HfSSe, two-dimensional structure; GGA-PBEsol; in-plane ⟨Y_2D⟩ 75.37 N/m
tetragonal HfWS5 (I4mm, #107); GGA-PBE; DOS near E_F (about ±0.2 eV) 0.483 states/eV per atom
hexagonal ZrNbN2 (P-6m2, #187); GGA-PBE (remark: doubtful); ΔH_f -1.4 eV per atom
orthorhombic VCuO4 (Imma, #74); r²SCAN; average volume per atom 11 Å³ per atom
monoclinic ordered In0.5Ga1.5O3 (Cm, #8); MACE-MPA-0 (machine-learned potential); ΔH_f -1.9 eV per atom
orthorhombic ordered Ge0.5Si0.5O2 (Cmmm, #65), +2% (100) biaxial strain, out-of-plane dimension fixed; GW (G₀W₀@PBE); calculated band gap 4.8 eV
Ga2NP (P3m1), -2% biaxial strain in the (0001) plane; revTPSS; DOS near E_F (about ±0.2 eV) 0.092 states/eV per atom
ZrTiNb4N6 (C2), at 9 GPa; GGA-PBEsol; average volume per atom 10 Å³ per atom
monoclinic Y2Sc3InN6 (C2/m, #12); GGA-PBE; lowest zone-centre optic mode frequency (negative when imaginary) 113.5 cm-1; average high-frequency dielectric constant 9.767
tetragonal LuScO2I2 (P4mm, #99); PBE+D3(BJ); ΔH_f -2.8 eV per atom
SnSiO4 (F-43m); GGA-PBEsol; m_e* 0.47 m0
trigonal Te (P3221); SevenNet-0 (machine-learned potential) (remark: doubtful: it relaxed to a cell whose proportions differ from the given one's by over 8%); average volume per atom 33 Å³ per atom; vs expt.: volume 33.99 Å³/atom (diffraction)
rhombohedral CdBe4S5 (R3m, #160); GGA-PBEsol (remark: doubtful); m_e* 0.59 m0
trigonal MgGeN2 (P3m1, #156), (0001) biaxial strain, ε = +1%; GGA-PBEsol (remark: without LO-TO splitting); highest Γ-point phonon frequency 806 cm-1
orthorhombic InBi (Pmmn, #59), (001) biaxial strain, ε = -2%; GGA-PBEsol; calculated band gap 0.0 eV
cubic Ba3PbF8 (Pm-3m, #221); LDA (VWN); calculated band gap 5.2 eV